{"formula": "palmierite-type V2Sr3O8", "case": "O-site As (2-fold site), 1/16 substitution", "experiment": "undoped V2Sr3O8 (R-3m): optical gap 3.75 eV (powder, diffuse reflectance edge)", "xc": "r2SCAN", "remark": "doubtful: the cell's symmetry or starting geometry may have kept it from a lower structure", "computed widest gap near the Fermi level [eV]": 1.592, "computed gap between filled and empty levels [eV]": 0.000}
{"formula": "GdBiO4 (gadolinium bismuth oxide)", "sg": "C2/c", "case": "Bi-site Sn, 1/4 substitution", "xc": "HSE06", "computed widest gap near the Fermi level [eV]": 1.868, "computed gap between filled and empty levels [eV]": 0.311, "net spin moment of the cell [μB]": 27, "largest spin moment on one atom [μB]": 6.947}
{"formula": "Cd3Mg3S2Se4", "sg": "P3m1", "case": "Cd-site Al (next to 3 S and 1 Se), 1/12 substitution", "xc": "PBEsol", "remark": "doubtful: the moment doesn't fit the electron count, so bands are partly filled on this k-mesh", "computed widest gap near the Fermi level [eV]": 0.815, "computed gap between filled and empty levels [eV]": 0.000}
{"formula": "H2CuSeO5", "sg": "P-1", "case": "neutral F interstitial, 36-atom cell", "xc": "r²SCANh", "remark": "doubtful", "computed widest gap near the Fermi level [eV]": 0.893}
{"formula": "W4Se5Te3", "sg": "Cm", "case": "Se-site P (site 2 of 5), P doping level: 10%", "xc": "rev-vdW-DF2", "computed widest gap near the Fermi level [eV]": 0.522, "computed gap between filled and empty levels [eV]": 0.000}
{"formula": "Ga6InP2As5", "sg": "Imm2", "case": "Ga-site Ge (site 5 of 6), 1/12 substitution", "xc": "r²SCAN+D3(BJ)", "computed widest gap near the Fermi level [eV]": 0.687, "computed gap between filled and empty levels [eV]": 0.000}
{"formula": "SrHfV2O8 (strontium hafnium vanadium oxide)", "sg": "C2/m", "xc": "HSE06", "computed widest gap near the Fermi level [eV]": 4.695, "computed gap between filled and empty levels [eV]": 4.695}
{"formula": "Hg2Cd4S5Te", "sg": "C222", "case": "neutral F interstitial defect, cell size N_atoms = 24", "xc": "r2SCAN", "computed widest gap near the Fermi level [eV]": 0.944, "computed gap between filled and empty levels [eV]": 0.000}
{"formula": "SiC", "sg": "P3m1", "case": "Si-site Ir (site 5 of 5), 1/20 substitution", "experiment": "undoped SiC (4H polytype, P63mc): band gap 3.26 eV", "xc": "HSE06", "remark": "doubtful", "computed widest gap near the Fermi level [eV]": 0.911, "net spin moment of the cell [μB]": 1, "largest spin moment on one atom [μB]": 0.504}
{"formula": "cubic InAs", "sg": "F-43m", "case": "In-site P, 1/16 substitution", "experiment": "undoped InAs (F-43m): band gap 0.35 eV (bulk)", "xc": "HSE06", "computed widest gap near the Fermi level [eV]": 0.551, "computed gap between filled and empty levels [eV]": 0.551}
{"formula": "orthorhombic CuGeO3", "sg": "Pmma", "experiment": "optical gap 3.5 eV (roughly, at an unstated temperature, from the absorption edge)", "xc": "revPBE0", "remark": "not the ground state", "computed widest gap near the Fermi level [eV]": 4.156, "computed gap between filled and empty levels [eV]": 4.156, "largest spin moment on one atom [μB]": 0.779}
{"formula": "FrAuSe (francium gold selenide)", "sg": "Cmcm", "xc": "DD-r²SCANH", "computed widest gap near the Fermi level [eV]": 3.197, "computed gap between filled and empty levels [eV]": 3.197}
{"formula": "HfSe3", "sg": "P21/m", "case": "La substituting for Hf, 1 in 8", "experiment": "undoped HfSe3 (P21/m): band gap 1.02 eV", "xc": "optB88-vdW", "computed widest gap near the Fermi level [eV]": 0.469, "computed gap between filled and empty levels [eV]": 0.000}
{"formula": "Cs2PdSb2 (cesium palladium antimonide)", "sg": "C2/c", "case": "Pd-site Cu, 1/6 substitution", "xc": "HSE06", "computed widest gap near the Fermi level [eV]": 1.165, "computed gap between filled and empty levels [eV]": 0.000}
{"formula": "CdS (cadmium sulfide)", "sg": "P63mc", "case": "neutral missing S atom (site 1 of 2), cell size N_atoms = 32", "experiment": "undoped CdS (hexagonal (greenockite)): band gap 2.42 eV (direct)", "xc": "MN12-SX", "computed widest gap near the Fermi level [eV]": 1.667, "computed gap between filled and empty levels [eV]": 1.667}
{"formula": "vacancy-ordered double perovskite TiK2Cl6", "sg": "Fm-3m", "case": "K-site Ba, 1/8 substitution", "xc": "HSE12s", "computed widest gap near the Fermi level [eV]": 1.951, "net spin moment of the cell [μB]": 1, "largest spin moment on one atom [μB]": 0.225}
{"formula": "Be2CdSe3 (beryllium cadmium selenide)", "sg": "Fdd2", "xc": "HSE06", "computed widest gap near the Fermi level [eV]": 3.374, "computed gap between filled and empty levels [eV]": 3.374}
{"formula": "LiSb3O4Cl2", "sg": "Amm2", "case": "Sb-site Bi (site 1 of 3), 1/9 substitution", "xc": "HSE06", "computed widest gap near the Fermi level [eV]": 3.035, "computed gap between filled and empty levels [eV]": 3.035}
{"formula": "chalcopyrite ZnGeP2", "sg": "I-42d", "experiment": "band gap 2.2 eV (chalcopyrite, 298 K)", "xc": "HSE06", "computed widest gap near the Fermi level [eV]": 1.899, "computed gap between filled and empty levels [eV]": 1.899}
{"formula": "Mg6SnO8 (magnesium tin oxide)", "sg": "Fm-3m", "case": "O-site S (6-fold site), S doping level: 12.5%", "xc": "WC", "computed widest gap near the Fermi level [eV]": 2.993, "computed gap between filled and empty levels [eV]": 2.993}
{"formula": "MgVO2 (magnesium vanadium oxide)", "sg": "C2/m", "xc": "HISS", "computed widest gap near the Fermi level [eV]": 4.324, "computed gap between filled and empty levels [eV]": 4.324, "largest spin moment on one atom [μB]": 2.401}
{"formula": "Mn2Li4Br7Cl", "sg": "P1", "case": "near pair", "xc": "HSEsol", "computed widest gap near the Fermi level [eV]": 4.376, "computed gap between filled and empty levels [eV]": 4.376, "net spin moment of the cell [μB]": 20, "largest spin moment on one atom [μB]": 4.653}
{"formula": "Al4AsSb3", "sg": "I-42m", "case": "neutral missing Sb atom (site 2 of 3), cell size N_atoms = 32", "xc": "TASK", "computed widest gap near the Fermi level [eV]": 0.251, "computed gap between filled and empty levels [eV]": 0.000}
{"formula": "Al4P3As", "sg": "Amm2", "case": "neutral missing P atom (site 2 of 4), cell size N_atoms = 32", "xc": "B3PW91", "remark": "doubtful: the cells may be in different spin or electronic states, so their differences needn't come from the stated change", "computed widest gap near the Fermi level [eV]": 1.219, "net spin moment of the cell [μB]": 0.000, "largest spin moment on one atom [μB]": 0.000}
{"formula": "MgLiCl2Br", "sg": "P21/m", "case": "neutral missing Mg atom, cell size N_atoms = 30", "xc": "SCAN+rVV10", "computed widest gap near the Fermi level [eV]": 3.733, "computed gap between filled and empty levels [eV]": 1.335}
{"formula": "BaI2O6", "sg": "C2/c", "case": "Cs substituting for Ba, 1 in 4", "xc": "HSE06", "computed widest gap near the Fermi level [eV]": 4.727, "computed gap between filled and empty levels [eV]": 0.000}
{"formula": "GaAlAs2 (gallium aluminum arsenide)", "sg": "Pm", "case": "neutral native As interstitial, cell size N_atoms = 48", "xc": "evGW0@r²SCAN", "computed widest gap near the Fermi level [eV]": 0.765}
{"formula": "Pb4SSe2Te", "sg": "Cmmm", "case": "neutral O interstitial defect, cell size N_atoms = 32", "xc": "HISS", "computed widest gap near the Fermi level [eV]": 0.893, "computed gap between filled and empty levels [eV]": 0.893}
{"formula": "Hf3S4Se2", "sg": "P31m", "case": "neutral missing S atom (site 1 of 2), cell size N_atoms = 27", "xc": "rev-vdW-DF2", "computed widest gap near the Fermi level [eV]": 1.165, "computed gap between filled and empty levels [eV]": 0.000}
{"formula": "Ag2Cr3TaS8 (silver chromium tantalum sulfide)", "sg": "P2/m", "xc": "HISS", "remark": "not the ground state", "computed widest gap near the Fermi level [eV]": 1.461, "computed gap between filled and empty levels [eV]": 1.461, "largest spin moment on one atom [μB]": 2.997}
{"formula": "Sr2TeH2", "sg": "I4/mmm", "case": "Te-site I, 1/9 substitution", "xc": "vdW-DF-cx", "computed widest gap near the Fermi level [eV]": 1.594, "computed gap between filled and empty levels [eV]": 0.000}
{"formula": "Sc4GaAl3N8", "sg": "Cm", "xc": "MN15-L", "computed widest gap near the Fermi level [eV]": 3.164, "computed gap between filled and empty levels [eV]": 3.164}